HSE12 gives a P substitutional on O (site 1 of 3) in orthorhombic magnesium orthovanadate (Mg3V2O8) in Cmce (1 in every 16 substituted) (remark: doubtful: the run may have ended in a false, metastable or unconverged electronic or spin state) a theoretical widest gap near the Fermi level of 1.581 eV and a largest spin moment on one atom of 0.449 μB. As measured, undoped Mg3V2O8 (Cmce) has an optical gap of 3.85 eV (fundamental absorption boundary, optical absorption).

r²SCAN gives a Ge substitutional on Al (next to 1 As and 3 P) in rhombohedral Al2Ga5P4As3 in R3m (1 in every 6 substituted) a theoretical widest gap near the Fermi level of 0.935 eV and a theoretical gap between filled and empty levels of 0.000 eV.

HSE06 gives Sn substituting for As (site 4 of 4) in Ga3Al3P2As4 in Pm (1 in 8) a theoretical widest gap near the Fermi level of 0.628 eV and a theoretical gap between filled and empty levels of 0.000 eV.

HSE06 gives Ni substituting for Rh in RhAsS in Pca21 (1 in 8) (remark: doubtful) a theoretical widest gap near the Fermi level of 0.543 eV. Measurements on undoped RhAsS (phase not stated) find a band gap of 1.2 eV.

HSE06 gives a Ta substitutional on Zr in monoclinic Zr2FeAgF11 in C2/m (1 in every 4 substituted) (remark: doubtful) a theoretical widest gap near the Fermi level of 2.248 eV, a theoretical gap between filled and empty levels of 2.248 eV, a net spin moment of the cell of 7 μB and a largest spin moment on one atom of 3.753 μB.

r2SCAN+rVV10 gives an Ir substitutional on Si (site 2 of 2) in kyanite (Al2SiO5) (1 in every 4 substituted) (remark: doubtful) a theoretical widest gap near the Fermi level of 2.251 eV. Experimentally, undoped Al2SiO5 (kyanite, P-1) has a band gap of 9.4 eV (300 K, normal-incidence specular reflectance).

r²SCAN predicts that a Cs substitutional on Ba (site 1 of 2) in orthorhombic WBa2O5 in Pnma (1 in every 8 substituted) has a theoretical widest gap near the Fermi level of 3.131 eV and a theoretical gap between filled and empty levels of 0.000 eV. In experiments on undoped WBa2O5 (Pnma), the band gap is 3.9 eV (powder, UV-vis diffuse reflectance).

HISS predicts that a neutral Te vacancy (site 2 of 4) in monoclinic Hg3Cd3S2Te4 in Pm (24-atom supercell) has a theoretical widest gap near the Fermi level of 0.981 eV and a theoretical gap between filled and empty levels of 0.981 eV.

HSE06 gives orthorhombic Al15SiP12As4 in Imm2 a theoretical widest gap near the Fermi level of 1.929 eV and a theoretical gap between filled and empty levels of 0.000 eV.

DSH predicts that a neutral Mg vacancy (site 1 of 2) in monoclinic ordered Mg0.75Zn0.25O in C2/c (32-atom supercell) (remark: doubtful: the run may have ended in a false, metastable or unconverged electronic or spin state) has a theoretical widest gap near the Fermi level of 4.215 eV, a theoretical gap between filled and empty levels of 0.000 eV and a largest spin moment on one atom of 0.573 μB.

LAK gives a free-standing 2D crystal of LiH2N a theoretical widest gap near the Fermi level of 3.453 eV and a theoretical gap between filled and empty levels of 3.453 eV.

r2SCAN+rVV10 gives a neutral O vacancy (site 8 of 8) in Mg2CdZn5O8 in R3m (48-atom cell) a theoretical widest gap near the Fermi level of 1.360 eV and a theoretical gap between filled and empty levels of 1.360 eV.

HSE06 gives rhombohedral MnBaS2O8 in R-3 a theoretical widest gap near the Fermi level of 6.308 eV, a theoretical gap between filled and empty levels of 6.308 eV and a largest spin moment on one atom of 4.514 μB.

LDA gives a Lu substitutional on La (site 1 of 2) in monoclinic NbTaLa2O8 in P2 (1 in every 4 substituted) a theoretical widest gap near the Fermi level of 3.459 eV and a theoretical gap between filled and empty levels of 3.459 eV.

HISS gives orthorhombic Bi4Se3O4 in Amm2 a theoretical widest gap near the Fermi level of 1.573 eV and a theoretical gap between filled and empty levels of 1.573 eV.

HSE06 predicts that a neutral Mg-on-Zn antisite in MgZnSSe in P63mc (32-atom cell) has a theoretical widest gap near the Fermi level of 3.213 eV and a theoretical gap between filled and empty levels of 3.213 eV.